hexagonal Sc2CuSiN4 [P-6m2] was studied in PBEsol, where its formation enthalpy equals -0.83 eV atom⁻¹.
Within r2SCAN, trigonal SnSi2CGe2 [P3m1] (uniaxial [0001] strain of -2%) is found to have a volume per atom of 19.3 Å³ per atom.
Within PET-OMAD-S (machine-learned potential), tetragonal Ti2Ru4RhAl3 [P4mm] ((110) plane strained biaxially by -0.75%) is found to have a total energy per atom referenced to zero strain of 1.840 meV/atom and an avg. in-plane stress (+ = tension) of -2.983 GPa.
Within r2SCAN, cubic GeSiO4 [F-43m] is found to have a volume per atom of 18.7 Å³ per atom.
tetragonal HfTiO4 [I-4m2] was studied in PBE (remark: doubtful), where its m_e* equals 0.79 m0.
Within HSEsol, trigonal SbAlNP [P3m1] (lattice fixed to that of GaAlNP) is found to have a calculated energy gap of 0.00 eV.
cubic Li3SrAlTe4 [P-43m] was studied in HSEsol, where its calculated E_g^dir equals 2.154 eV.
Within PET-OMat-S+D3(BJ) (machine-learned potential), trigonal Hf5S2Se8 [P-3m1] ((0001) plane strained biaxially by +1.5%) is found to have a total energy per atom referenced to zero strain of 4.755 meV/atom and an avg. in-plane stress (+ = tension) of 2.067 GPa.
Within PET-OMAD-S (machine-learned potential), In2Ga3Al3N8 [Pm] (+1% biaxial strain in the (100) plane, other dimensions held) is found to have a total energy per atom referenced to zero strain of 2.726 meV/atom and an avg. in-plane stress (+ = tension) of 3.664 GPa.
monoclinic Ge8Si7C [Cm] (under 2 GPa) was studied in MS2, where its volume per atom equals 19.5 Å³ per atom.
Within PBE, orthorhombic tridymite (SiO2) [C2221] is found to have a longest center-to-vertex distance in the O coordination polyhedron of 1.637 angstrom.
Within PET-OMAD-S (machine-learned potential), B2 CuY is found to have a Voigt–Reuss–Hill shear modulus of 33.67 GPa, an E_Hill of 87.45 GPa, a C11 of 111.9 GPa, a C12 of 52.62 GPa, a C44 of 36.68 GPa and a Poisson's ratio (Voigt–Reuss–Hill average) of 0.299. In the lab, it shows a C11 of 113.4 GPa (300 K, experiment quoted from Morris et al. 2004), a C12 of 48.4 GPa (300 K, experiment quoted from Morris et al. 2004), a C44 of 32.3 GPa (300 K, experiment quoted from Morris et al. 2004) and a Poisson's ratio of 0.3 (from measured elastic constants).
tetragonal HfZrGe2O8 [I-4] (uniaxial [110] strain of +1%) was studied in PET-MAD-S 1.6 (machine-learned potential), where its total energy per atom referenced to zero strain equals 0.978 meV/atom and its longitudinal stress in uniaxial tension (+) or compression (−) equals 2.949 GPa.
rhombohedral CdCrS2 [R3m] (lattice fixed to that of CdCrSe2) was studied in LDA, where its total magnetic moment per atom equals 1.00 Bohr magnetons per atom.
trigonal Sn3N4 [P31c] was studied in AM05, where its volume per atom equals 17.0 Å³ per atom.
A nanosheet of As2Se3 (+0.8% uniaxial strain along the shortest lattice vector) was studied in HSE06@PBE, where its ionization energy equals 5.65 eV.